| Crystal | Symmetry | Case | observed | Theory | Remark | Computed lowest direct bandgap [eV] |
|---|---|---|---|---|---|---|
| LiBiBr4 | No. 12 | two-dimensional structure, 1-layer slab | - | DFT (r2SCAN) | - | 3.122 |
| rhombohedral aluminum carbide(11-20) | - | 8.3-Å-thick slab | - | DFT (LDA) | - | 1.183 |
| zincblende gallium phosphide(110) | No. 216 | 11.7-Å-thick slab | bulk GaP (F-43m): smallest direct gap 2.76 eV (E0 transition) | PBE0@PBE | - | 3.160 |
| monoclinic ZrO2 | P21/c | (010) surface, 10.4 Å film | bulk ZrO2 (monoclinic, P21/c): smallest direct gap 5.3 eV (electron energy loss spectroscopy) | DFT-PBE | - | 1.919 |
| BiSbSeTe2 | No. 160 | two-dimensional structure, 1-layer slab | - | PBE+D4 | - | 1.073 |
| Sr2N (strontium subnitride) | No. 166 | (11-20) surface, 7.7-Å-thick slab | - | DFT-PBE | doubtful: the gap is so narrow that the bands may be crossed or inverted | 0.162 |
| scheelite zirconium germanate(001) | - | 7.9-Å-thick slab | - | HSE06@PBE | - | 5.973 |
| GaAl2P2As(010) | No. 44 | 9.8-Å-thick slab | - | DFT (r2SCAN) | - | 1.495 |
| Ga2AsP | Cm | (010) surface, 11.7 Å film | GaP0.5As0.5 (alloy, F-43m): smallest direct gap 2.04 eV (polycrystal, 1e+17 carriers per cm³, 300 K, electroreflectance) | DFT-PBE | - | 1.603 |
| ordered MgS0.5Se0.5(11-20) | No. 156 | 6.2-Å-thick slab | - | PW91 | - | 2.954 |
| ZnO (zinc oxide) | - | (10-10) thin film, with a thickness of about 11 Å | - | optB88-vdW | - | 1.109 |
| MgCd2SeTe2 | No. 156 | - | - | GLLB-SC | - | 1.874 |
| CsCNO(100) | No. 62 | 3.9-Å-thick slab | - | HSE06@PBE | - | 5.708 |
| YSc2N3(001) | No. 71 | 19.5-Å-thick slab | - | DFT (r2SCAN) | - | 0.454 |
| Ca2PbO4 (calcium plumbate) | No. 55 | (010) surface, 9.7-Å-thick slab | - | HSE06@PBE | - | 3.186 |
| AlSb (aluminum antimonide) | No. 216 | - | smallest direct gap 2.22 eV (zincblende, 298 K, electroreflectance) | DFT-PBE | - | 1.543 |